Calculated properties

Formula & Space group & Method & Compression modulus [GPa] & observed \\
\hline
half-Heusler TiCoAs & F-43m & LDA & 195 & - \\
hafnium zirconium nitride (Hf$_{2}$ZrN) & C2 & PBEsol & 156 & - \\
intermetallic Sc$_{2}$Ag$_{3}$ & I4/mmm & HSE06 & 87 & - \\
Mo2IrNi & I4/mmm & PET-OMat-S (machine-learned potential) & 266 & - \\
strontium manganese oxide (Sr$_{3}$Mn$_{2}$O$_{8}$) & R$\bar{3}$m & PET-OMat-S (machine-learned potential) & 78 & - \\
barium copper germanide (BaCuGe$_{3}$) & I4mm & MACE-MPA-0 (machine-learned potential) & 56 & - \\
3R-copper aluminum dioxide & - & PET-OMAD-S (machine-learned potential) & 180 & bulk modulus 200 GPa (high-pressure X-ray diffraction) \\
titanium indium nitride (TiIn$_{3}$N$_{4}$) & Pm & HSE06 & 135 & - \\
tantalum titanium molybdenum phosphide (Ta$_{2}$Ti$_{2}$MoP$_{5}$) & P$\bar{6}$m2 & PBEsol & 184 & - \\
magnesium titanium carbide (MgTi$_{2}$C) & R3m & PBEsol & 101 & - \\
Zr2Sn & I4/mcm & LDA & 117 & - \\
rubidium sodium zinc phosphide (RbNaZn$_{2}$P$_{2}$) & P$\bar{3}$m1 & PET-OMat-S (machine-learned potential) & 39 & - \\
hafnium tin nitride (Hf$_{2}$SnN) & R3m & PET-OMat-S (machine-learned potential) & 152 & - \\
lanthanum yttrium lithium sulfide (La$_{4}$YLiS$_{8}$) & I$\bar{4}$ & PBEsol & 72 & - \\
molybdenum vanadium boride (MoV$_{2}$B$_{6}$) & P6/mmm & PBEsol & 309 & - \\
intermetallic Nb$_{2}$MoPt & Fm$\bar{3}$m & HSE06 & 239 & - \\
intermetallic LaTi$_{2}$PdAu & I4mm & HSE06 & 103 & - \\
Co4Cu5 & I4/mmm & MACE-MPA-0 (machine-learned potential) & 153 & - \\
intermetallic LaLuPt$_{2}$ & Amm2 & HSE06 & 98 & - \\
Li$_{2}$Ca$_{2}$BrCl$_{5}$ & P1 & SevenNet-0 (machine-learned potential) & 17 & - \\
francium thallium gallium chloride (Fr$_{2}$TlGaCl$_{6}$) & Fm$\bar{3}$m & HSE06 & 19 & - \\
intermetallic SrMg$_{4}$Sc & F$\bar{4}$3m & WC & 36 & - \\
lanthanum niobium vanadium oxide (La$_{2}$NbVO$_{8}$) & I$\bar{4}$m2 & PET-OMat-S (machine-learned potential) & 105 & - \\
zirconium titanium vanadium oxide (Zr$_{2}$Ti$_{3}$VO$_{2}$) & Imm2 & PET-OMat-S (machine-learned potential) & 132 & - \\
Hf2MoCN2 & Imm2 & PBEsol & 276 & - \\
Ag7In & Fm-3m & PET-MAD-S 1.6 (machine-learned potential) & 78 & - \\
CsRbGeCl$_{4}$ & I4mm & PBEsol & 21 & - \\
tantalum hafnium molybdenum phosphide (TaHfMo$_{2}$P$_{4}$) & Pmm2 & PBEsol & 203 & - \\
AgAlCOCl$_{4}$ & P$\bar{1}$ & HSE06+D3(BJ) & 10 & - \\
CoAl (cobalt monoaluminide) & R$\bar{3}$m & r2SCAN & 200 & CoAl (CsCl type, Pm-3m): bulk modulus 162 GPa \\
Ta$_{2}$Ti$_{2}$CN$_{3}$ & P3m1 & MACE-MPA-0 (machine-learned potential) & 297 & - \\
magnesium scandium zirconium oxide (MgSc$_{2}$ZrO$_{6}$) & R3 & rigid-ion Morse (force field) & 184 & - \\